Computed values

crystal; space group; system; experiment; theory; remark; result
Fr6Se2IBr; P-6m2, #187; -; -; PBEsol; -; calculated minimum direct energy gap 1.460 eV
ScCdAgSe3; Cm, #8; -; -; PBEsol; -; calculated band gap 1.21 eV
SrHN; I4mm, #107; -; -; PET-OMAD-S (machine-learned potential); -; B0 60 GPa
Ga2CrS4; P-3m1, #164; +1.5% biaxial strain in the (0001) plane, other dimensions held; -; HSE06; -; net magnetization 0.57 μB/atom
SnCdCu2Se3Te; Cm, #8; -1.5% biaxial strain in the (010) plane; -; PBEsol; -; "strain energy 3.384 meV atom⁻¹; ⟨σ∥⟩ (tension positive) -1.412 GPa"
V3C2N; Immm, #71; +1% biaxial strain in the (001) plane; -; PBEsol; without LO-TO splitting; highest optical phonon frequency at Γ 692 cm-1
MgTi2CSn; P4/mmm, #123; -; -; HSE06; -; calculated band gap 0.00 eV
ZnO; P3m1, #156; +2.4% biaxial strain in the (0001) plane; unstrained ZnO (P63mc): highest zone-centre phonon 551.7 cm⁻¹ (single crystal, 10 K, inelastic neutron scattering); PBEsol; without LO-TO splitting; highest optical phonon frequency at Γ 520 cm-1
Co2La2O3S2; I4/mmm, #139; -; -; PET-OMat-S (machine-learned potential); not the ground state; lowest zone-center optical phonon frequency (negative if imaginary) 20.43 cm-1
Al3CoRh2Ti3; P-62m, #189; -; -; r2SCAN; -; net magnetization 0.06 μB/atom
α-Bi2O3; P21/c, #14; -; volume 16.47 Å³/atom (diffraction); r2SCAN; -; atomic volume 16.7 Å3/atom
SnMg6O8; Fm-3m, #225; -; -; PBEsol+D3(BJ); -; electron effective mass 0.34 m_e
Cu2TeI5Br; P1, #1; -; -; HSE06+D3(BJ); doubtful; hole conductivity effective mass (directional harmonic mean) 0.646 m_e
WCrSi4; F222, #22; -; -; LAK; doubtful: it includes the strain energy of another functional's geometry; enthalpy of mixing ΔH_mix from the Fddd end members CrSi2 and WSi2 25.09 meV atom⁻¹
Ir2Hf2Ca; I4/mmm, #139; -; -; HSE06; -; ΔHf -0.82 eV/atom
Mo2WS2Se4; Cm, #8; -1.2% uniaxial strain along [010]; -; rVV10; -; lowest zone-center optical phonon frequency (negative if imaginary) 89.45 cm-1